Computed values

With PET-MAD-S 1.6 (machine-learned potential), we obtain for Al$_{2}$C$_{3}$Zr$_{5}$ (R-3m) a bulk modulus of 128 GPa. With MACE-MPA-0 (machine-learned potential), we obtain for Ba2BiNbO6 (Fm-3m) a bulk modulus of 131 GPa. Calculations on TaTi3Si3Ge (Pm) with PET-OMat-S (machine-learned potential) yield a bulk modulus of 154 GPa. Calculations on KLi$_{2}$PS$_{4}$ (I-42m) with LDA yield a bulk modulus of 36 GPa. With PET-OMat-S (machine-learned potential), we obtain for L12 ScGa3 (Pm-3m) a bulk modulus of 72 GPa. With PET-OMat-S (machine-learned potential), we obtain for GaN$_{4}$Sc$_{2}$Y (I4/mmm) a bulk modulus of 176 GPa. Experiment gives Na (Im-3m) a bulk modulus of 6.8 GPa (experimental value quoted from Kittel's table). Calculations on Na (Im-3m) with PBE yield a bulk modulus of 8 GPa. Calculations on MnNiO$_{6}$Sr$_{2}$ (P4/mmm) with SevenNet-l3i5 (machine-learned potential) yield a bulk modulus of 116 GPa.